Calculated properties

We ran r2SCAN on Zn6S4SeTe [P3m1] and found that its mean atomic volume is 21.5 Å³ per atom.

When LaGe [P63/mmc] (started as NiAs type) is calculated with PBEsol, the mean atomic volume is 29.5 Å³ per atom. In the lab, LaGe (Cmcm) shows a volume of 26.46 Å³/atom (diffraction).

We ran PBEsol+D3(BJ) on Ca2Al2S5 [P-3m1] and found that its mean atomic volume is 21.2 Å³ per atom.

We ran HSEsol on Sr4Sb2Se [I4/mmm] and found that its mean atomic volume is 37.9 Å³ per atom.

When Heusler DyPd2Pb is calculated with MACE-MPA-0 (machine-learned potential), the mean atomic volume is 20.6 Å³ per atom.

When monoclinic Ba2BiTaO6 (-1% uniaxial strain along [100]) is calculated with rev-vdW-DF2, the mean atomic volume is 16.1 Å³ per atom.

When Mo5Pt4Mn [P4/mmm] is calculated with PBEsol, the mean atomic volume is 14.5 Å³ per atom.

We ran SevenNet-0 (machine-learned potential) on GdTiO3 [P63/mmc] and found that its mean atomic volume is 13.4 Å³ per atom.

When PtAuSb2 [P-3m1] is calculated with HSE06, the mean atomic volume is 22.3 Å³ per atom.

We ran r2SCAN+D3(BJ) on W3TiSe8 [P-6m2] and found that its mean atomic volume is 20.9 Å³ per atom.

We ran PBEsol on Ba2AuS2Br [R-3m] and found that its mean atomic volume is 36.7 Å³ per atom.

When Pd2NiSi4 [C2/m] is calculated with HSE06, the mean atomic volume is 14.7 Å³ per atom.

We ran r2SCAN+D3(BJ) on LaClAt2 [R3m] and found that its mean atomic volume is 39.6 Å³ per atom.

We ran optB88-vdW on TiNiGa [P-62m] and found that its mean atomic volume is 13.9 Å³ per atom. In the lab, it shows a volume of 14.08 Å³/atom (diffraction).

When C5H5BrClN [Pca21] (at 0.5 GPa) is calculated with HSE06+D3(BJ), the mean atomic volume is 12.0 Å³ per atom. When C5H5BrClN (Pca21) at ambient pressure is measured, the volume is 12.89 Å³/atom (297 K, diffraction).

When brannerite-type ZnV2O6 [C2/m] is calculated with r2SCAN, the mean atomic volume is 11.0 Å³ per atom. Measurements on ZnV2O6 (C2) find a volume of 11.07 Å³/atom (diffraction).